{"formula": "K₃Ag₃SbAs", "sg": "#160", "case": "at 3 GPa", "xc": "DFT-PBEsol", "photon energy at which the absorption coefficient reaches 10 μm⁻¹ [eV]": 1.536, "reflectance (589 nm) [%]": 48.18, "index of refraction n for 589 nm light": 4.242, "589 nm extinction coefficient": 2.295, "index of refraction n for 193 nm light": 1.222, "193 nm extinction coefficient": 1.219}
{"formula": "Fe₂Si", "sg": "#164", "case": "-1.6% uniaxial strain along [0001]", "xc": "LDA+SOC", "average DOS within approximately ±0.2 eV of the Fermi level [states/eV per atom]": 0.681, "maximum atom-resolved spin moment [μ_B]": 2.371, "largest single-atom μ_orb (magnitude) [μ_B]": 0.048}
{"formula": "Ga₅N₃As₂", "sg": "#8", "xc": "DFT (LDA)", "average DOS within approximately ±0.2 eV of the Fermi level [states/eV per atom]": 0.045}
{"formula": "α-PbO2", "sg": "Pbcn", "case": "-1.6% uniaxial strain along [100]", "xc": "DFT-r2SCAN", "atomic volume [Å³/atom]": 13.8, "lab value": "unstrained PbO2 (Pbcn): volume 13.49 Å³/atom (diffraction)"}
{"formula": "La2OsRhSi4", "sg": "Amm2", "xc": "OFR2", "formation energy per atom [eV/atom]": -0.87}
{"formula": "chalcopyrite MgSiP2", "sg": "I-42d", "xc": "DFT-r2SCAN", "calculated minimum direct energy gap [eV]": 1.620, "lab value": "band gap 2.34 eV (chalcopyrite, UV-vis-NIR transmittance)"}
{"formula": "LaZnGe", "sg": "#194", "xc": "DFT-HSE06", "incompressibility [GPa]": 75}
{"formula": "Ga2B5N6P", "sg": "R3m", "case": "+1% biaxial strain in the (0001) plane", "xc": "GFN1-xTB (tight binding)", "calculated minimum direct energy gap [eV]": 0.812}